Computed values

crystal	space group	case	functional	remark	result	experiment
ordered Pb3Cd2Se2Te0.5S2.5	Pm	-4.5% uniaxial strain along [100]	DFT-HSE06	-	cell parameter a 6.973 Å; unit cell dimension b 4.248 Å; lattice constant c 17.61 Å; volumetric mass density 7.372 g cm⁻³; average nearest-neighbor distance 2.801 Å; shortest center-to-vertex distance in the Cd coordination polyhedron 2.587 Å	-
Pt3Mn4	R3	-	DFT-PBEsol	not the ground state	mean atomic volume 14 Å^3/atom	-
ordered Cd0.8Zn0.2Se0.2Te0.8	I-4m2	-	Stillinger-Weber (force field)	-	c44 24.20 GPa; ν_H 0.300; longitudinal sound speed in the polycrystalline material 3.595 km s⁻¹; transverse sound velocity v_t of the polycrystalline aggregate 1.922 km s⁻¹; Debye temperature Θ_D from the average sound velocity 202.4 K	-
ordered Cd0.125Hg0.375Zn0.5Se	P3m1	+1.6% biaxial strain in the (10-10) plane, other dimensions held	Hartree-Fock	-	calculated min. direct gap 6.331 eV	-
ReTiS4	R3m	-	rev-vdW-DF2	-	volumetric mass density 5.599 g cm⁻³; average nearest-neighbor distance 2.414 Å; cell parameter a 3.284 Å; lattice constant c 34.51 Å; average of the 6 shortest interatomic distances from the Ti site 2.425 Å	-
B1 yttrium nitride	-	-0.8% biaxial strain in the (110) plane	DFT-PBEsol	-	energy difference ΔE with respect to the unstrained lattice 2.250 meV/atom; average in-plane stress (σ_xx + σ_yy)/2 (tensile > 0) -3.129 GPa	-
Au7Mn2	P-31m	-	LDA (VWN)	not the ground state	magnetization M 0.9 Bohr magnetons per atom	-
Cs2NaNF6	Fm-3m	-	DFT-r2SCAN	-	mean atomic volume 16 Å^3/atom	-
Mg2HfO4	C2/m	-	MACE-MPA-0+D3(BJ) (machine-learned potential)	-	formation energy -3.2 eV/atom	-
CaLaAlSn	Amm2	on the lattice of CaLaGaSn	DFT-HSE06	-	calculated band gap 0.0 eV	-
cesium hexafluorosilicate (Cs2SiF6)	Fm-3m	-	DFT-PBEsol	-	formation energy -3.2 eV/atom	formation enthalpy -2801 kJ/mol (298 K)
Hf5Mn4Co	P4/mmm	on the lattice of Hf5Ru4Co	HSE12s	-	calculated band gap 0.0 eV	-
HfVS3Te	P3m1	+1.5% biaxial strain in the (0001) plane	DFT (LDA)	-	magnetization M 0.2 Bohr magnetons per atom	-
aluminum arsenate (AlAsO4)	C2221	-1% biaxial strain in the (001) plane	DFT-r2SCAN	-	m_e* 0.53 m0	-
BaLuAgS3	Cmcm	+1% biaxial strain in the (001) plane, other dimensions held	DFT-PBEsol	-	calculated min. direct gap 1.759 eV	-
Ag2S3	R-3m	at 5 GPa	rVV10	-	mean atomic volume 18 Å^3/atom	-
Ni4Ag5	I4/mmm	on the lattice of Ni4Cu5	DFT-r2SCAN	-	c33 562.5 GPa; c44 199.9 GPa; ν_H 0.380; longitudinal sound speed in the polycrystalline material 6.978 km s⁻¹; transverse sound velocity v_t of the polycrystalline aggregate 3.071 km s⁻¹; Debye temperature Θ_D from the average sound velocity 464.4 K	-
ordered VPdGe0.5Si0.5	Pmc21	-	DFT-PBEsol	-	lowest optical-branch frequency at the BZ center (negative for an imaginary mode) 97.08 cm^-1	-
2H-silver aluminate	-	+4.5% shear strain between [0001] and [11-20]	MACE-MPA-0 (machine-learned potential)	-	energy difference ΔE with respect to the unstrained lattice 2.323 meV/atom; shear component of the stress tensor 1.434 GPa	-
UGeSe	I4/mmm	+0.5% uniaxial strain along [001]	PBEsol+SOC	doubtful	calculated band gap 0.0 eV	-
CdGaAsSe	R3m	on the lattice of CdGaSbSe	DFT-r2SCAN	-	Hill shear modulus 25.11 GPa; Young's modulus (Voigt–Reuss–Hill average) 59.81 GPa; c11 64.18 GPa; c12 12.70 GPa; c13 13.27 GPa; c33 85.61 GPa	-
Sr2P2O5	Immm	-	mBEEF	-	formation energy -2.1 eV/atom	-
Y2Cu4Bi5	I4/mmm	on the lattice of Y2Cu4Sb5	DFT-r2SCAN	-	average nearest-neighbor distance 2.806 Å; mean first-shell distance ⟨R⟩ for the Bi site 2.915 Å	-
ordered Hf0.25Zr0.75S1.5Se0.5	P3m1	-	TM	-	absorption edge at α = 10 μm⁻¹ 1.551 eV; reflectance at 589 nm 33.88 %; refractive index at a wavelength of 589 nm 3.466; Im(ñ) at 589 nm 1.013; refractive index at a wavelength of 193 nm 1.945; Im(ñ) at 193 nm 2.010	-
Ta2Au	C2/m	on the lattice of V2Au	DFT-PBEsol	-	electronic DOS in a window of about ±0.2 eV centered on the Fermi energy 0.742 states/eV per atom	-
MgHg4S2Se3	R3m	-0.75% biaxial strain in the (0001) plane	DFT-PBEsol	-	mean atomic volume 27 Å^3/atom	-
NbRu2Fe	P4/mmm	-	DFT-PBEsol	-	c12 214.0 GPa; c13 177.6 GPa; c33 352.9 GPa; c44 98.82 GPa; highest spin moment of any atom 3.029 μB; E_MCA (positive: easy axis, negative: easy plane) -0.067 meV/atom	-
CaLaGdCu6	P63/mmc	-	DFT-r2SCAN	doubtful	ΔE relative to the P-6m2 configuration -3.858 meV/atom	-
Mn3Sn	Fm-3m	-4.5% uniaxial strain along [001], other dimensions held	DFT-PBEsol	not the ground state; doubtful	average nearest-neighbor distance 2.571 Å; shortest center-to-vertex distance in the Mn coordination polyhedron 2.571 Å; longest center-to-vertex distance in the Mn coordination polyhedron 2.571 Å	-
chalcopyrite AgAlSe2	I-42d	+1% uniaxial strain along [001], other dimensions held	DFT-HSE06	-	calculated min. direct gap 2.296 eV; median of the optical transition energies 6.569 eV; energy difference ΔE with respect to the unstrained lattice 0.471 meV/atom; uniaxial normal stress (compression negative) 0.677 GPa	unstrained AgAlSe2 (I-42d): band gap 2.55 eV
CoRhAs2	Pmc21	-	DFT-HSE06	-	formation energy -0.4 eV/atom	-
NbCr3C4	Pm-3m	-2% biaxial strain in the (001) plane	DFT-r2SCAN	-	electronic DOS in a window of about ±0.2 eV centered on the Fermi energy 0.539 states/eV per atom; spin polarization around the Fermi energy 75.57 %; highest spin moment of any atom 2.083 μB	-